Computed values

rhombohedral FePdF6 (R-3)
functional: HSE06
largest spin moment on one atom: 4.305 μB

triclinic K2H4CoTe2O10 (P-1)
functional: r2SCAN
largest spin moment on one atom: 0.820 μB
median energy of the optical transitions: 2.408 eV

tetragonal Na2MnSiSe4 (P-4), (100) in-plane biaxial strain of +1%
functional: r2SCAN
largest spin moment on one atom: 4.369 μB
energy relative to the unstrained cell: 0.622 meV/atom
mean in-plane stress, positive in tension: 0.468 GPa

rhombohedral CrAs2Se6 (R3), (0001)-plane biaxial strain: +2.4%, cell clamped out of plane
functional: HSE06
largest spin moment on one atom: 3.010 μB

cubic Cs2NpCl6 (Fm-3m)
functional: r2SCAN
largest spin moment on one atom: 3.096 μB

tetragonal Ag2MnSiS4 (I-42m), all spins aligned parallel
functional: r2SCAN
largest spin moment on one atom: 4.237 μB

rhombohedral La2NiAlO6 (R-3), spins antiparallel between neighbouring (10-11) planes
functional: HSE06
largest spin moment on one atom: 0.913 μB

Sc2CoCrO6 (R-3)
functional: BEEF-vdW
largest spin moment on one atom: 2.677 μB

trigonal Er2CCl2 (P-3m1)
functional: LDA
largest spin moment on one atom: 2.706 μB

triclinic MgCdMn4S2Se4 (P1), keeping the MgCdZn4S2Se4 lattice
functional: r2SCAN
largest spin moment on one atom: 4.381 μB

monoclinic Cs3Fe2NiF9 (C2)
functional: r2SCAN
largest spin moment on one atom: 3.680 μB

tetragonal Ti4CrN5 (I4/mmm)
functional: HSE06
largest spin moment on one atom: 2.630 μB

trigonal Pb2MnO3 (P-3m1), keeping the Ba2MnO3 lattice
functional: r2SCAN
largest spin moment on one atom: 4.566 μB

Ni2GeO4 (Fd-3m), -1.5% uniaxial strain along [110]
functional: r2SCAN
largest spin moment on one atom: 1.658 μB
energy relative to the unstrained cell: 1.792 meV/atom
uniaxial stress, positive in tension: -3.638 GPa
measured: unstrained Ni2GeO4 (cubic, Fd-3m): ordered moment 2.2 μB (for Ni, 4.2 K)

hexagonal americium(III) bromide (P63/m)
functional: HSE06
largest spin moment on one atom: 5.916 μB

tetragonal CsK2RhO2 (I4/mmm)
functional: SCAN+rVV10
largest spin moment on one atom: 1.378 μB

Ag2FeCuAs2O8 (P-4)
functional: AM05
largest spin moment on one atom: 3.669 μB

tetragonal UNI (P4/nmm)
functional: MS-B86bl
largest spin moment on one atom: 1.961 μB

rhombohedral YCr2AlO6 (R3), R3 site ordering, fraction of unlike pairs = 50%
functional: r²SCAN+rVV10
remark: not the ground state
largest spin moment on one atom: 2.601 μB
energy relative to the R3 order with 100% unlike pairs: -12.31 meV/atom

trigonal TlRuCrO6 (P312)
functional: HSE06
remark: doubtful
largest spin moment on one atom: 2.283 μB

monoclinic Sr2MnO3 (C2/c)
functional: PBEsol
remark: not the ground state
largest spin moment on one atom: 4.099 μB

β-oxygen (O)
functional: N12
largest spin moment on one atom: 0.843 μB

trigonal V2SnO6 (P-31m), spins antiparallel between neighbouring (11-20) planes
functional: r2SCAN
largest spin moment on one atom: 0.000 μB
energy relative to the ferromagnetic start: 39.52 meV per V atom

CuMnO2 (P-1), +2% biaxial strain in the (001) plane
functional: HSEsol
largest spin moment on one atom: 3.774 μB
measured: unstrained CuMnO2 (triclinic low-temperature crednerite (C-1 setting), P-1): ordered moment 3.03 μB (for Mn, 4 K, neutron powder diffraction)